Calculated properties

Q: What does DFT (PBEsol) give for TaP (I41md) (+1.12% shear strain between [100] and [001])?
A: The mean distance to the nearest neighbour is 2.506 Å, the shortest distance from P to its first shell of neighbours is 2.501 Å and the longest distance from P to its first shell of neighbours is 2.521 Å.

Q: What does WC give for Hf2N (P42/mnm) (+3.6% (001) biaxial strain)?
A: The calculated band gap is 0.00 eV.

Task: estimate the PET-OMat-S (machine-learned potential) result for CdZn3S4 (P3m1) (uniaxial strain ∥ [1-100]: -1.2%).
Answer: volume 21.5 Å³ per atom

Task: estimate the TPSS result for SnSi4Ge5 (R3m).
Answer: density of states within about 0.2 eV of the Fermi level 0.061 states/eV per atom

Task: estimate the PET-OMAD-S (machine-learned potential) result for a freestanding sheet of GaTe (remark: without LO-TO splitting).
Answer: top optical phonon 276 cm⁻¹

Q: What does PET-MAD-S 1.6 (machine-learned potential) give for Ta5TiC6 (Cmmm) (remark: without LO-TO splitting)?
A: The top optical phonon is 630 cm⁻¹.

Q: What does rev-vdW-DF2 give for Ge2BiGaS5 (P3m1) (pressure: 6 GPa)?
A: The volume is 19.2 Å³ per atom.

Task: estimate the DFT (PBE) result for Ba2CuCrF8 (Fmmm).
Answer: calculated band gap 0.00 eV

Q: What does DFT (PBE) give for InGa2AlO6 (Cm)?
A: The lattice constant a is 12.71 Å, the lattice constant b is 3.147 Å, the lattice constant c is 5.939 Å, the density is 5.399 g/cm³, the mean distance to the nearest neighbour is 1.875 Å and the β of the conventional cell is 102.4 °.

Q: What does MACE-MPA-0 (machine-learned potential) give for inverse perovskite Ba3PbO (Pm-3m) (-0.8% (001) biaxial strain)?
A: The energy relative to the unstrained cell is 0.949 meV/atom and the mean in-plane stress, positive in tension is -0.572 GPa.

Task: estimate the DFT (r2SCAN) result for Ga3AsP2O12 (C2) ((100) in-plane biaxial strain of +1.6%, no out-of-plane cell relaxation).
Answer: energy relative to the unstrained cell 2.129 meV/atom and mean in-plane stress, positive in tension 1.570 GPa

Task: estimate the DFT (PBE) result for a freestanding sheet of MoTe2.
Answer: work function 4.49 eV

Q: What does DFT (PBEsol) give for TaNbO5 (Cmcm) (remark: doubtful: this method may have relaxed the cell to another structure than the given one)?
A: The volume is 18.7 Å³ per atom.

Q: What does DFT (PBEsol) give for wurtzite GaP?
A: The volume is 20.0 Å³ per atom.
Measurements on GaP (F-43m) find a volume of 20.24 Å³/atom (diffraction).

Task: estimate the DFT (PBE) result for Sr2TiSnO6 (I4/m) (-2.4% (001) biaxial strain).
Answer: volume 12.6 Å³ per atom

Q: What does DFT (PBE) give for HfZrO4 (P-4m2) (under uniaxial strain of +3% in the [110] direction, other dimensions fixed)?
A: The energy relative to the unstrained cell is 13.18 meV/atom and the uniaxial stress, positive in tension is 12.58 GPa.